Calculations on ordered Sn0.25Ge0.75Se [Pm] (-2.4% uniaxial deformation along [010]) with HSE yield a calculated energy band gap of 0.97 eV.

With PBE0, we obtain for ordered Hf0.5Zr0.5Se2 [Pmmn] a calculated energy band gap of 1.71 eV.

Calculations on Ga2AlP3 [I-4m2] (under biaxial strain of +1.5% in the (001) plane) with HSE06@PBE yield a calculated energy band gap of 2.08 eV.

Calculations on Hf2Zr3Pb [P-6m2] with rSCAN yield a calculated energy band gap of 0.00 eV.

With revPBE, we obtain for Sr3HfSnO7 [I4mm] (under biaxial strain of +2.25% in the (001) plane) a calculated energy band gap of 2.84 eV.

Calculations on PtHgO2 [P2_1/c] (+2% uniaxial deformation along [010]) with HSE06@PBE yield a calculated energy band gap of 1.34 eV.

With PBEsol+SOC, we obtain for ordered AlP0.375As0.625 [Amm2] a calculated energy band gap of 1.18 eV.

With LDA+U, we obtain for V2O5 (divanadium pentoxide) [C2/m] a calculated energy band gap of 1.41 eV. Experimentally, V2O5 (orthorhombic layered (Pmmn)) has an optical gap of 2.38 eV (optical reflectance).

With HSE, we obtain for Ga6AlP2As5 [R3m] (+2% uniaxial deformation along [0001]) a calculated energy band gap of 1.57 eV.

With r²SCAN, we obtain for TiVCo2Si2 [Pmn21] (-1.5% biaxial strain in the (001) plane) a calculated energy band gap of 0.00 eV.

Calculations on TaHf2C3 [P-3m1] with MS2 yield a calculated energy band gap of 0.00 eV.

With HSE06@PBE, we obtain for trigonal yttrium oxide fluoride (initial structure: R-3m) a calculated energy band gap of 6.79 eV. In experiments on it, the band gap is 7.2 eV (powder).

Calculations on VSn2S5Se [P3m1] (-2.4% uniaxial strain along [1-100], other dimensions held) with HSEsol yield a calculated energy band gap of 0.00 eV.

With HSE, we obtain for In2Al2PSb3 [Pmm2] a calculated energy band gap of 0.99 eV.

Calculations on zinc-blende germanium carbide [F-43m] with PBE0@PBE yield a calculated energy band gap of 3.01 eV.

With WC, we obtain for ordered Ta0.5Nb0.5Ru [P4mm] (at 8 GPa) a calculated energy band gap of 0.00 eV.